ilmenite-type LiNbO3 (R-3) / DFT-HSE06 / calculated largest energy gap near the Fermi level: 5.511 eV / calculated highest occupied to lowest unoccupied eigenvalue gap: 5.511 eV; vs measured: LiNbO3 (R3c): optical gap 3.91 eV (UV absorption edge at an absorption coefficient of 20 cm-1)
NaLa2TaO6 (R3), neutral Na-on-La antisite (site 1 of 2), 30-atom cell / DFT-HSE06 (remark: doubtful: the cell, or its vacuum, may be too small for this result) / calculated largest energy gap near the Fermi level: 3.120 eV / calculated highest occupied to lowest unoccupied eigenvalue gap: 2.077 eV / largest atomic spin magnetic moment: 0.693 Bohr magnetons
SnCa2GeSe4 (P2/m), Li on the Ge site (Li_{Ge}), 1 in 4 / DFT-HSE06 / calculated largest energy gap near the Fermi level: 1.686 eV / calculated highest occupied to lowest unoccupied eigenvalue gap: 0.000 eV
MoBi6O12 (R-3), S on the O site (S_{O}) (next to 2 Bi), 8.33% S / DFT-HSE06 / calculated largest energy gap near the Fermi level: 2.717 eV / calculated highest occupied to lowest unoccupied eigenvalue gap: 2.717 eV